Simulation summary

compound & space group & theory & atomic volume [A^3/atom] & experiment \\
\hline
InNb3N4 & Pm-3m & GGA-PBEsol & 11.1 & - \\
BaHf$_{4}$N$_{6}$ & #63 & r2SCAN+rVV10 & 13.4 & - \\
La$_{2}$Ni$_{3}$Ga & #194 & GGA-PBEsol & 19.5 & - \\
Mg$_{2}$Sn$_{2}$SbP$_{3}$ & #5 & r2SCAN+rVV10 & 26.9 & - \\
caesium zinc phosphate & #62 & r2SCAN+rVV10 & 16.3 & volume 16.92 Å³/atom (diffraction) \\
WMo & #129 & r²SCAN & 15.8 & - \\
Cr4SnS8 & F-43m & r²SCAN & 19.7 & - \\
TiPd$_{5}$Si & #123 & r²SCAN & 14.9 & - \\